Computed values

erbium ferrite orthoferrite
functional: PBE+D3
remark: 4f levels left out
calculated min. direct gap: 0.51 eV
measured: ErFeO3 (Pnma): band gap = 2.1 eV (nanostructure)

rock salt potassium bromide [Fm-3m, No. 225], on the r2SCAN+rVV10 structure
functional: HSE06
calculated min. direct gap: 5.68 eV
measured: band gap = 7.6 eV

Nd2Zr2O7 (neodymium zirconium oxide) [Fd-3m, No. 227]
functional: r2SCAN0
remark: 4f levels left out
calculated min. direct gap: 6.36 eV

ferroelectric LiNbO3 [R3c]
functional: B3LYP
calculated min. direct gap: 5.39 eV
measured: smallest direct gap = 4.0 eV (single crystal, 298 K, direct transition)

Na2SrGeS4 [R3c]
functional: r2SCAN
calculated min. direct gap: 3.16 eV
measured: band gap = 3.8 eV (powder, optical absorption edge)

InPS4 [I-4, No. 82]
functional: HSE06+D3
calculated min. direct gap: 3.69 eV
measured: band gap = 3.44 eV

CuAl2O4 (copper(II) aluminate) [Fd-3m, No. 227]
functional: B3LYP
calculated min. direct gap: 2.73 eV

CsCuS3Zr [Cmcm, No. 63]
functional: r2SCANh
calculated min. direct gap: 1.48 eV
measured: band gap = 1.42 eV (diffuse reflectance)

AlSb (aluminium antimonide) [F-43m, No. 216]
functional: HSEsol
calculated min. direct gap: 2.36 eV
measured: smallest direct gap = 2.3 eV

perovskite barium zirconium trisulfide, on the r2SCAN+rVV10 structure
functional: G0W0 from r2SCAN
calculated min. direct gap: 2.14 eV
measured: band gap = 1.73 eV (perovskite, direct, UV-Vis and photoluminescence)

Ag5SbS4 [Cmc21]
functional: SCAN
calculated min. direct gap: 0.92 eV
measured: band gap = 1.62 eV (stephanite, powder, diffuse reflectance spectroscopy)

Ba4Ga5LiSe12 [P-421c, No. 114]
functional: PBE0
calculated min. direct gap: 3.54 eV

Ba3InS4Cl [I4/mcm], on the r2SCAN+rVV10 structure
functional: r2SCAN0
calculated min. direct gap: 4.99 eV

wolframite-type MnMoO4 [P2/c]
functional: r2SCAN0
calculated min. direct gap: 4.02 eV

La2O2(SO4) [C2/c]
functional: PBE0
calculated min. direct gap: 7.77 eV
measured: band gap = 5.3 eV (monoclinic)

wurtzite beryllia [P63mc, No. 186]
functional: MS2
calculated min. direct gap: 8.20 eV
measured: band gap = 10.5 eV (300 K, average over anisotropy)